Calculated properties

Q: What does GGA-PBE give for AgSbSeTe (P3m1, no. 156)?
A: The lattice constant a is 4.237 Å, the lattice constant c is 6.927 Å, the density is 6.725 g/cm³ and the mean distance to the nearest neighbour is 2.953 Å.

Task: estimate the RPBE result for BaO<sub>6</sub>SrZr<sub>2</sub> (P4/mmm, no. 123) (remark: doubtful: it includes the strain energy of another functional's geometry).
Answer: formation energy -3.1 eV per atom

Task: estimate the DFT-LDA result for rutile (titania) ((001)-plane biaxial strain: -0.5%).
Answer: computed band gap 1.8 eV
When unstrained TiO2 (rutile, P42/mnm) is measured, the band gap is 3.0 eV (bulk).

Task: estimate the GFN1-xTB (tight binding) result for CGe<sub>11</sub> (P3m1, no. 156).
Answer: volume 22 Å³ per atom

Task: estimate the GGA-PBEsol result for AgLuS<sub>2</sub> (I4<sub>1</sub>/amd, no. 141) ((100)-plane biaxial strain: +0.8%).
Answer: volume 20 Å³ per atom

Q: What does PET-OMat-S (machine-learned potential) give for MoO<sub>6</sub>Re (P4/mmm, no. 123) ((001)-plane biaxial strain: +2.4%)?
A: The volume is 14 Å³ per atom.

Task: estimate the PET-OMAD-S (machine-learned potential) result for ordered AlP<sub>0.5</sub>As<sub>0.5</sub> (R3m, no. 160) (+1.5% strain applied along the [0001] axis).
Answer: energy relative to the unstrained cell 1.933 meV/atom and uniaxial stress, positive in tension 1.892 GPa

Q: What does GW (G0W0@PBE) give for CuAu-ordered Ga<sub>0.5</sub>In<sub>0.5</sub>P (P-4m2, no. 115) (P = 1.5 GPa)?
A: The computed band gap is 1.7 eV.
When Ga0.5In0.5P (alloy, F-43m) at ambient pressure is measured, the band gap is 1.9 eV (295 K).

Q: What does GGA-PBEsol give for Ag<sub>2</sub>CoCu (P2/m, no. 10)?
A: The lattice constant a is 4.680 Å, the lattice constant b is 2.663 Å, the lattice constant c is 4.768 Å, the density is 10.06 g/cm³, the mean distance to the nearest neighbour is 2.663 Å and the β of the conventional cell is 110.1 °.

Q: What does GGA-PBEsol give for CNbSiTa (R3m, no. 160) (P = 10 GPa)?
A: The volume is 13 Å³ per atom.

Task: estimate the r²SCAN result for AlCo<sub>2</sub>Ti (P4/mmm, no. 123).
Answer: volume 12 Å³ per atom

Q: What does GGA-PBE give for AlCoNi (P3m1, no. 156)?
A: The magnetic moment is 0.5 μB per atom.

Task: estimate the GGA-PBEsol result for InN<sub>5</sub>Sc<sub>2</sub>Y<sub>2</sub> (R3m, no. 160).
Answer: lattice constant a 3.314 Å, lattice constant c 40.02 Å, density 5.921 g/cm³ and mean distance to the nearest neighbour 2.314 Å

Task: estimate the GGA-PBEsol result for CoPt<sub>3</sub>Si<sub>4</sub> (Pm, no. 6) ((001)-plane biaxial strain: +1.5%).
Answer: volume 14 Å³ per atom

Q: What does GGA-PBE give for CoNi2Ge6 (I4/mmm)?
A: The density is 7.225 g/cm³, the mean distance to the nearest neighbour is 2.468 Å, the lattice constant a is 4.050 Å, the lattice constant c is 17.16 Å and the mean distance from the Ge site to its first shell of neighbours is 2.668 Å.

Q: What does PBE0 give for SrCu2S2 (I4/mmm)?
A: The computed smallest direct gap is 2.873 eV.

Q: What does GGA-PBEsol give for SnGe3 (P-3m1) (+1.6% biaxial strain in the (0001) plane, other dimensions held)?
A: The energy relative to the unstrained cell is 5.751 meV/atom and the mean in-plane stress, positive in tension is 2.134 GPa.

Task: estimate the GGA-PBEsol result for Hg8Se2Te3S3 (Pm) (remark: doubtful: it includes the strain energy of another functional's geometry).
Answer: formation energy -0.2 eV per atom

Q: What does SevenNet-l3i5 (machine-learned potential) give for ordered MgSe<sub>0.25</sub>Te<sub>0.75</sub> (P3m1, no. 156) ((0001)-plane biaxial strain: -0.5%)?
A: The volume is 32 Å³ per atom.

Task: estimate the MACE-MPA-0 (machine-learned potential) result for Fe<sub>2</sub>Mo<sub>2</sub>N (P4/mmm, no. 123).
Answer: lowest optical phonon at the zone centre (negative if imaginary) 73.20 cm⁻¹

Q: What does rev-vdW-DF2 give for ordered SnS<sub>0.75</sub>Se<sub>0.25</sub> (Imm2, no. 44) (in the Pb<sub>4</sub>S<sub>3</sub>Se lattice)?
A: The mean distance to the nearest neighbour is 2.625 Å and the mean distance from the Sn site to its 5 nearest neighbours is 2.938 Å.

Q: What does GGA-PBE give for AlInO<sub>4</sub>Sr (R3m, no. 160)?
A: The hole mass (harmonic mean over directions) is 6.455 m_e.

Task: estimate the optB88-vdW result for AsB<sub>2</sub>Sb (R3m, no. 160) (+2% strain applied along the [0001] axis).
Answer: computed band gap 0.7 eV

Task: estimate the MACE-MPA-0 (machine-learned potential) result for ordered AuGa<sub>0.25</sub>Al<sub>1.75</sub> (R3m, no. 160).
Answer: bulk modulus 102 GPa

Task: estimate the GGA-PBEsol result for ordered Sn<sub>0.5</sub>Ge<sub>0.5</sub> (Imm2, no. 44) (+2.4% strain applied along the [010] axis).
Answer: volume 29 Å³ per atom

Q: What does GGA-PBEsol give for ordered Ta<sub>0.75</sub>Nb<sub>0.25</sub>Co<sub>2</sub> (R3m, no. 160) ((11-20)-layered antiferromagnetic order)?
A: The density is 12.58 g/cm³ and the mean distance to the nearest neighbour is 2.473 Å.

Task: estimate the GFN1-xTB (tight binding) result for ordered W<sub>0.5</sub>Mo<sub>0.5</sub>Se<sub>2</sub> (P-6m2, no. 187) ((0001)-plane biaxial strain: -0.75%).
Answer: energy relative to the unstrained cell 1.171 meV/atom and mean in-plane stress, positive in tension -1.325 GPa

Task: estimate the SevenNet-l3i5 (machine-learned potential) result for pyrochlore Bi<sub>2</sub>O<sub>7</sub>Os<sub>2</sub> ((001) plane strained biaxially by +1.5%, remaining dimensions unchanged).
Answer: energy relative to the unstrained cell 7.063 meV/atom and mean in-plane stress, positive in tension 5.643 GPa

Q: What does GGA-PBE give for MnNbZr (Imma, no. 74) (+1.6% strain applied along the [001] axis)?
A: The longest distance from Nb to its first shell of neighbours is 3.086 Å and the mean transverse strain is -0.633 %.

Task: estimate the GGA-PBEsol result for AuGaSe<sub>2</sub> (P3m1, no. 156).
Answer: density 7.016 g/cm³, mean distance to the nearest neighbour 2.472 Å, lattice constant a 4.183 Å, lattice constant c 6.632 Å and mean distance from the Ga site to its 4 nearest neighbours 2.542 Å

Q: What does GGA-PBEsol give for CuFI<sub>2</sub>V (C2/m, no. 12) (P = 3 GPa)?
A: The volume is 21 Å³ per atom.

Q: What does GGA-PBEsol give for pyrochlore cadmium pyroantimonate?
A: The density is 7.002 g/cm³, the mean distance to the nearest neighbour is 2.051 Å and the mean distance from the Sb site to its 6 nearest neighbours is 1.982 Å.